At the PET-OMAD-S (machine-learned potential) level, In2Al2PBi3 (R3m) (remark: without LO-TO splitting) shows a highest Γ-point phonon frequency of 393 1/cm.
At the DFT-r2SCAN level, AgCu2GaO4 (No. 121) (remark: without LO-TO splitting) shows a highest Γ-point phonon frequency of 612 1/cm.
At the DFT-PBEsol level, Ir2Ni (No. 164) (+2% uniaxial strain along [11-20], other dimensions held) (remark: without LO-TO splitting) shows a highest Γ-point phonon frequency of 259 1/cm.
According to DFT-r2SCAN, Sc2SbAsO6 (R3m) (-0.8% biaxial strain in the (10-10) plane) (remark: without LO-TO splitting) has a highest Γ-point phonon frequency of 766 1/cm.
According to DFT-r2SCAN, Rh2Al2Sn (No. 164) (remark: without LO-TO splitting) has a highest Γ-point phonon frequency of 336 1/cm.
According to DFT-r2SCAN, Cd3PFI2 (No. 6) (remark: without LO-TO splitting) has a highest Γ-point phonon frequency of 338 1/cm.
At the DFT-PBEsol level, BaCa3Pd (No. 107) (remark: without LO-TO splitting) shows a highest Γ-point phonon frequency of 191 1/cm.
At the DFT-r2SCAN level, MgZn6S7 (No. 160) (remark: without LO-TO splitting) shows a highest Γ-point phonon frequency of 409 1/cm.
According to DFT-HSE06, HgZn4SSe4 (No. 160) (remark: without LO-TO splitting) has a highest Γ-point phonon frequency of 315 1/cm.
Measurements on Li3VO4 (Pmn21) find a highest zone-centre phonon of 884 cm⁻¹ (powder, infrared absorption). According to DFT-PBEsol, Li3VO4 (No. 121) (remark: without LO-TO splitting) has a highest Γ-point phonon frequency of 825 1/cm.
According to DFT-HSE06, CSi3 (P-6m2) (+0.75% biaxial strain in the (0001) plane) (remark: without LO-TO splitting) has a highest Γ-point phonon frequency of 792 1/cm.
At the BLYP level, AuGeAs2 (No. 12) (at 10 GPa) (remark: without LO-TO splitting) shows a highest Γ-point phonon frequency of 235 1/cm.